* PbGeO2 (P4/nmm): HSE06@PBE calculated minimum direct band gap 2.401 eV
* cubic perovskite CsCdF3 (Pm-3m): HSE06@PBE calculated minimum direct band gap 6.728 eV
* ordered MgS0.5Se0.5 (R-3m): GW (G0W0 from PBE) calculated minimum direct band gap 4.081 eV
* BiSbTe3 (R3m), ε_[11-20] = -0.75%, uniaxial: PBE+D3(BJ) (remark: doubtful: the gap is so narrow that the bands may be crossed or inverted) calculated minimum direct band gap 0.084 eV
* BP (P63mc), on the lattice of BAs: GW (G0W0 from LDA) calculated minimum direct band gap 3.279 eV; vs lab value: BP (F-43m): smallest direct gap 4.25 eV (film, photo- and electroreflectance)
* Na3Li3As2 (P3m1): r²SCAN calculated minimum direct band gap 1.231 eV
* ordered Zr0.5Ti0.5O2 (P2_1): r²SCAN calculated minimum direct band gap 3.009 eV; vs lab value: Zr0.5Ti0.5O2 (alloy, Pbcn): band gap 3.65 eV (diffuse reflectance at room temperature)
* PtAs2 (Pa-3): HSE03 calculated minimum direct band gap 1.191 eV